Computed values

formula & space group & case & method & volume per atom [Å³ per atom] & experimental value \\
\hline
SnO2 & P3221, No. 154 & - & PBEsol & 16.5 & SnO2 (P42/mnm): volume = 11.92 Å³/atom (diffraction) \\
MnOTe & Imm2, No. 44 & (001) in-plane biaxial strain of +1% & MACE-MPA-0 (machine-learned potential) & 24.1 & - \\
Si4GeC3 & P-43m, No. 215 & (110) in-plane biaxial strain of -2% & SevenNet-0 (machine-learned potential) & 12.4 & - \\
Ga5NSb4 & P4/mmm, No. 123 & - & r²SCAN & 22.5 & - \\
Ba2ScTaO6 & P4/mmm, No. 123 & (001) in-plane biaxial strain of -2.4% & PET-OMat-S (machine-learned potential) & 14.0 & - \\
TiTaRuCo5 & Pmm2, No. 25 & - & r²SCAN & 11.9 & - \\
Mg3ZnO4 & Pm-3m, No. 221 & +0.5% [110] uniaxial strain & PBE+U & 9.8 & - \\
face-centered cubic Sn & - & - & PBEsol & 26.5 & Sn (I41/amd): volume = 27.05 Å³/atom (diffraction) \\